Crystal & Symmetry & System & Theory & Remark & Result & observed \\
\hline
Ag$_{2}$AsInS$_{4}$ & No. 82 & - & HSE06 & - & ΔH$_{f}$ -0.21 eV per atom & - \\
O$_{6}$Pb$_{2}$Zr & No. 164 & - & MACE-MPA-0 (machine-learned potential) & without LO-TO splitting & top zone-centre optical mode 473 cm⁻¹ & - \\
Te (tellurium) & No. 4 & - & rev-vdW-DF2 & - & closest interatomic contact involving tellurium 2.868 Å & - \\
Sr & Im-3m & - & optB88-vdW & - & volume 51.5 Å^3/atom & Sr (Fm-3m): volume = 56.32 Å³/atom (diffraction) \\
AuFeNi$_{2}$ & No. 166 & - & r2SCAN & - & cell parameter a 2.710 Å; length of lattice vector c 24.58 Å; density 11.79 g/cc; mean distance to the closest neighbouring atom 2.494 Å; shortest Au–neighbor distance in the first coordination shell 2.710 Å; maximum first-shell Au–neighbour separation r$_{max}$ 2.739 Å & - \\
CoIrRu & No. 156 & P = 8 GPa & optB88-vdW & - & magnetization M 0.43 Bohr magnetons per atom & - \\
Cl$_{6}$KNaSr$_{2}$ & No. 146 & - & HSE06 & - & conduction-band effective mass 0.44 m₀ & - \\
BNi$_{6}$Sc$_{2}$ & No. 225 & +2.4% axial strain in the [110] direction & rMS-RPBEl & - & electronic DOS in a window of about ±0.2 eV centered on the Fermi energy 0.595 states/eV per atom & - \\
As$_{4}$CsN$_{3}$O$_{6}$ & No. 191 & [1-100]–[11-20] shear strain: +5.4% & mBJ & doubtful & directionally averaged hole effective mass (harmonic mean) 2.886 m₀ & - \\
Cr$_{4}$Se$_{8}$Zr & No. 164 & - & HSE06 & - & magnetization M 0.91 Bohr magnetons per atom & - \\
C$_{4}$H$_{10}$N$_{4}$Se$_{2}$ & No. 14 & - & HSE06+D3 & - & volume 10.5 Å^3/atom & - \\
ordered CuGa$_{0.2}$Al$_{0.8}$ & No. 123 & - & SOGGA & - & ΔH$_{f}$ -0.14 eV per atom & - \\